DFT results

We ran DFT-PBE on C2 Ge1 Sn1 Ta2 (P3m1, No. 156) (ε_biax = +0.5% in the (0001) plane) and found that its average DOS within approximately ±0.2 eV of the Fermi level is 0.539 states/eV per atom, its E(ε) − E(0) is 0.672 meV atom⁻¹ and its average in-plane stress (tensile positive) is 1.066 GPa.
When chalcopyrite magnesium silicon nitride is calculated with DFT-PBEsol, the volume per atom is 11 Å^3/atom.
When Cu1 Pt1 (Amm2, No. 38) is calculated with DFT-PBEsol, the average DOS within approximately ±0.2 eV of the Fermi level is 0.816 states/eV per atom and the mean Fermi speed is 4.539 10⁵ m/s.
Experiment gives Si3N4 (Fd-3m) a band gap of 5.05 eV (γ, spinel). We ran DFT-PBEsol on gamma-Si3N4 (Fd-3m) and found that its calculated E_g is 3.2 eV.
We ran rVV10 on B1 Ga2 Sb3 (P3m1, No. 156) (remark: doubtful: it includes the strain energy of another functional's geometry) and found that its formation energy per atom is 0.2 eV per atom.
We ran DFT-PBEsol on ZrSi2O6 (C222) (at 4.5 GPa) and found that its volume per atom is 16 Å^3/atom.
When Ga1 In4 P5 (Imm2, No. 44) is calculated with DFT-PBEsol, the hole conductivity effective mass (directional harmonic mean) is 0.134 m_0.
We ran Tersoff (force field) on Ge1 Si1 (Cm, No. 8) (ε_biax = +3% in the (001) plane) and found that its E(ε) − E(0) is 21.49 meV atom⁻¹ and its average in-plane stress (tensile positive) is 5.146 GPa.
We ran PBE0@PBE on gold monobromide (P42/ncm, No. 138) (ε_biax = -1.6% in the (001) plane) and found that its calculated E_g is 3.0 eV.
We ran DFT-PBEsol on CuBaH3 (Pm-3m) and found that its calculated E_g is 0.0 eV.
Measurements on Ag1 Ti1 (P4/nmm) find a = 2.903 Å. When Ag1 Ti1 (P4/nmm, No. 129) is calculated with DFT-PBEsol, the ρ is 7.892 g/cc, the average nearest-neighbor distance is 2.750 Å, the a-axis length is 3.228 Å, the unit-cell parameter c is 6.290 Å and the Ag-site bond length averaged over the 9 nearest neighbours is 2.814 Å.
When Ni5 Pd2 Pt1 (Cmmm, No. 65) is calculated with DFT-PBE, the magnetic moment is 0.6 Bohr magnetons per atom.
When Li1 Nb1 S3 (R3c, No. 161) is calculated with DFT-PBEsol (remark: without LO-TO splitting), the highest-frequency Γ mode without LO–TO splitting is 446 1/cm.
We ran DFT-PBE on monoclinic AlGaO3 (C2/m) and found that its Al-site bond length averaged over the 6 nearest neighbours is 1.979 Å.
We ran DFT-PBE on YPdAlO4 (I4mm) and found that its volume per atom is 13 Å^3/atom.
When Cd3 Mg3 Se1 Te5 (P3m1, No. 156) is calculated with DFT-PBEsol, the electron effective mass m* is 0.12 m_0.
When Ag3 Cl4 Li1 (C2/m, No. 12) (ε_biax = +1.5% in the (001) plane) is calculated with PBE+D3(BJ) (remark: doubtful: the differences between the cells may be largely numerical noise or rounding), the hole conductivity effective mass (directional harmonic mean) is 1.007 m_0.
When Al1 Ga1 N2 (P3m1, No. 156) (+1% equibiaxial strain in (0001), other strain components zero) is calculated with DFT-HSE06, the calculated minimum direct band gap is 3.994 eV.
When a sheet of Sn3Se5S (+2% biaxial strain in its plane) is calculated with SevenNet-l3i5 (machine-learned potential), the E(ε) − E(0) is 5.853 meV atom⁻¹ and the avg. in-plane σ_2D (tension > 0) is 1.027 N/m.
When Br2 Cs1 H2 Rb3 (I4/mmm, No. 139) is calculated with DFT-PBE, the ρ is 2.882 g/cc, the average nearest-neighbor distance is 3.378 Å, the a-axis length is 6.774 Å, the unit-cell parameter c is 13.84 Å and the H-site bond length averaged over the 6 nearest neighbours is 3.411 Å.
We ran MACE-MPA-0 (machine-learned potential) on Ba3 O6 Sc2 (I4/mmm, No. 139) and found that its C44 is 39.87 GPa, its ν_VRH is 0.303, its polycrystalline P-wave velocity is 5.387 km s⁻¹, its aggregate shear-wave velocity V_S is 2.866 km s⁻¹ and its Debye temperature Θ_D from the average sound velocity is 368.6 K.
When PtPdSe3S (P21) (+3% uniaxial strain along [010]) is calculated with rev-vdW-DF2 (remark: doubtful: the gap is so narrow that the bands may be crossed or inverted), the calculated minimum direct band gap is 0.435 eV.
When a two-dimensional (2D) nanosheet of Cr1 Ge2 Mo1 Te6 (biaxial strain ε_∥ = +2%) is calculated with DFT-r2SCAN, the electron affinity (EA) is 4.8 eV.
When LiTaO3 (R3c) is measured, the smallest direct gap is 4.9 eV (298 K). When ilmenite-type lithium tantalate (R-3, No. 148) is calculated with DFT-PBE, the calculated minimum direct band gap is 4.442 eV.
When Ag1 In1 Mn2 Te4 (I-42m, No. 121) is calculated with DFT-PBE, the formation energy per atom is -0.2 eV per atom.
We ran rev-vdW-DF2 on Pt2SSe2Te (P3m1) and found that its volume per atom is 22 Å^3/atom.
We ran DFT-PBE on CaWO4 (I41/a) (-3% biaxial strain in the (001) plane, other dimensions held) and found that its calculated minimum direct band gap is 4.134 eV.
We ran GFN1-xTB (tight binding) on Hf1 N8 Si5 (I-4, No. 82) (+1.6% uniaxial deformation along [001]) and found that its volume per atom is 11 Å^3/atom.
When LiGePO5 (Pnma) is calculated with CHGNet 0.3.0 (machine-learned potential), the polycrystalline shear modulus in the Voigt-Reuss-Hill approximation is 54.76 GPa, the polycrystalline Young's modulus (Hill) is 138.9 GPa, the ν_VRH is 0.269, the polycrystalline P-wave velocity is 6.698 km s⁻¹, the aggregate shear-wave velocity V_S is 3.768 km s⁻¹ and the Debye temperature Θ_D from the average sound velocity is 574.5 K.
We ran PET-MAD-S 1.6 (machine-learned potential) on As1 In3 P1 Sb1 (P3m1, No. 156) and found that its volume per atom is 30 Å^3/atom.
When Ge5 N8 Si1 (Pm, No. 6) (-1.5% uniaxial deformation along [010]) is calculated with HSE06@PBE, the calculated E_g is 4.1 eV.
We ran DFT (LDA) on ε-iron monosilicide (ε_biax = +1% in the (111) plane) and found that its volume per atom is 11 Å^3/atom.